First-principles data

compound & space group & method & remark & heat of formation [eV per atom] & measured \\
\hline
hexagonal Ti$_3$C$_2$Si & #194 & r²SCAN+SOC & - & -0.97 & - \\
tetragonal Al$_2$VTi & #139 & r2SCAN meta-GGA & - & -0.37 & - \\
trigonal SrSiSO$_6$ & #149 & SevenNet-l3i5+D3(BJ) (machine-learned potential) & - & -2.08 & - \\
orthorhombic CdSn₃TeSSe₂ & No. 38 & HSE06 hybrid DFT & doubtful: it includes the strain energy of another functional's geometry & -0.37 & - \\
triclinic ScAl$_2$YO$_6$ & #1 & SevenNet-0 (machine-learned potential) & - & -3.15 & - \\
Ru3Ir2Ag & P3m1 & MACE-MPA-0 (machine-learned potential) & - & 0.15 & - \\
monoclinic Si$_2$Ge$_3$C & #8 & PET-OMAD-S (machine-learned potential) & - & 0.19 & - \\
zinc blende cadmium monosulfide & - & OFR2 & - & -0.73 & formation enthalpy = -147.6 kJ/mol (powder, 298 K, oxide melt drop solution calorimetry) \\
rhombohedral Pt$_3$PdAs$_8$ & #148 & DFT (PBEsol) & - & -0.50 & - \\
triclinic Ga$_3$K$_3$SeS$_2$Te$_3$ & #1 & r²SCAN+D3(BJ) & - & -0.95 & - \\
tetragonal AlGa$_2$In$_2$As$_5$ & #119 & PET-OMAD-S (machine-learned potential) & - & -0.28 & - \\
tetragonal La$_3$Si$_2$N$_3$O$_4$ & #119 & DFT (PBEsol) & - & -2.33 & - \\
orthorhombic indium thiobromide & #31 & DFT-LDA & - & -0.82 & - \\
InGa2AlN2As2 & Pm & r²SCAN+SOC & - & -0.27 & - \\
tetragonal Zn$_2$ZrAl & #123 & DFT (PBEsol) & - & -0.19 & - \\
tetragonal ZnIn$_2$Zr & #139 & vdW-DF2 & - & -0.03 & - \\